Calculated properties

When PbBr2 (P-3m1, no. 164) is calculated with HSE06+D3, the computed direct gap Eg^dir is 3.30 eV, the computed energy gap including spin-orbit interaction is 2.58 eV, the mass per unit volume is 5.95 g/cm³ and the energy relative to competing phases is 47 meV atom⁻¹. When PbBr2 (Pnma) is measured, the optical gap is 3.93 eV (8 K, two-photon excitation spectroscopy) and the band gap is 4.23 eV (from exciton spectrum). When PbBr2 (lead chloride type, Pnma) is measured, the density is 6.6 g/cm³. When Cu2WSe4 (I-42m) is calculated with hybrid DFT (HSE06), the computed direct gap Eg^dir is 2.17 eV and the computed energy gap including spin-orbit interaction is 1.92 eV. We ran hybrid DFT (HSE06) on Mg2Mn3O8 (P4_332, no. 212) and found that its computed direct gap Eg^dir is 3.69 eV and its mass per unit volume is 4.11 g/cm³. We ran hybrid DFT (HSE06) on CuAlSi2O6 (C2/c, no. 15) and found that its computed direct gap Eg^dir is 3.86 eV. When Sr2ZrGeO6 (Ima2, no. 46) is calculated with hybrid DFT (HSE06), the computed direct gap Eg^dir is 4.69 eV and the computed energy gap including spin-orbit interaction is 4.53 eV. When Mg3SnMo6O16 (R-3m, no. 166) is calculated with hybrid DFT (HSE06), the computed direct gap Eg^dir is 2.24 eV. When Tl2CdO2 (R-3m, no. 166) is calculated with hybrid DFT (HSE06), the computed direct gap Eg^dir is 2.05 eV. When Sr2RuO5 (Pnma, no. 62) is calculated with hybrid DFT (HSE06), the computed direct gap Eg^dir is 1.54 eV. When BeAl2Si2C4 (P6_3/mmc, no. 194) is calculated with hybrid DFT (HSE06), the computed direct gap Eg^dir is 2.50 eV, the mass per unit volume is 3.05 g/cm³ and the energy relative to competing phases is 102 meV atom⁻¹. We ran hybrid DFT (HSE06) on MgZnO2 (P3m1, no. 156) and found that its computed direct gap Eg^dir is 3.53 eV, its mass per unit volume is 4.26 g/cm³ and its energy relative to competing phases is 42 meV atom⁻¹. Experimentally, MgZnO2 (alloy, P63mc) has a band gap of 4.5 eV (film). When NiHfO3 (R3c, no. 161) is calculated with hybrid DFT (HSE06), the computed direct gap Eg^dir is 5.29 eV, the mass per unit volume is 8.44 g/cm³ and the energy relative to competing phases is 48 meV atom⁻¹. We ran r²SCAN+U on hexagonal SrNiO3 (P6_3/mmc, no. 194) and found that its computed direct gap Eg^dir is 1.95 eV. When NbTcO6 (P-42_1m, no. 113) is calculated with hybrid DFT (HSE06), the computed direct gap Eg^dir is 2.63 eV and the computed energy gap including spin-orbit interaction is 2.57 eV. When Er2SiO5 (C2/c, no. 15) is calculated with DFT (r2SCAN) (remark: 4f levels left out), the computed direct gap Eg^dir is 4.83 eV. When Rb2Zn2ThSeS4 (C2/m) is calculated with hybrid DFT (HSE06), the computed direct gap Eg^dir is 2.02 eV and the computed energy gap including spin-orbit interaction is 2.00 eV. When NaGeTaO5 (C2/c, no. 15) is calculated with B3LYP, the computed direct gap Eg^dir is 5.50 eV and the mass per unit volume is 5.52 g/cm³. We ran hybrid DFT (HSE06) on CdF2 (P4_2/mnm, no. 136) and found that its computed direct gap Eg^dir is 4.97 eV, its computed energy gap including spin-orbit interaction is 4.95 eV, its mass per unit volume is 5.37 g/cm³ and its energy relative to competing phases is -812 meV atom⁻¹. As measured, CdF2 (Fm-3m) has a smallest direct gap of 8.4 eV, a band gap of 7.8 eV (an indirect gap, at an unstated temperature) and a density of 6.39 g/cm³. When PdPtS4 (P21/c) is calculated with hybrid DFT (HSE06), the computed direct gap Eg^dir is 1.98 eV. When Cs4AsSe4 (P-1, no. 2) is calculated with r²SCAN+rVV10, the computed direct gap Eg^dir is 2.04 eV and the computed energy gap including spin-orbit interaction is 2.00 eV. We ran DFT (r2SCAN) on monoclinic Li2SnO3 (C2/c) and found that its computed direct gap Eg^dir is 4.26 eV. When orthorhombic CaTa2O6 is calculated with hybrid DFT (HSE06), the computed direct gap Eg^dir is 5.12 eV and the computed energy gap including spin-orbit interaction is 5.10 eV. In the lab, CaTa2O6 (phase not stated) shows a band gap of 4.0 eV. We ran r²SCAN+U on RhVO4 (Cmcm) and found that its computed direct gap Eg^dir is 1.00 eV. We ran hybrid DFT (HSE06) on NbCl4 (I4/mmm) and found that its computed direct gap Eg^dir is 1.41 eV. When HgZnAs2P2 (P2_1/c, no. 14) is calculated with DFT (r2SCAN), the computed direct gap Eg^dir is 0.64 eV and the computed energy gap including spin-orbit interaction is 0.32 eV.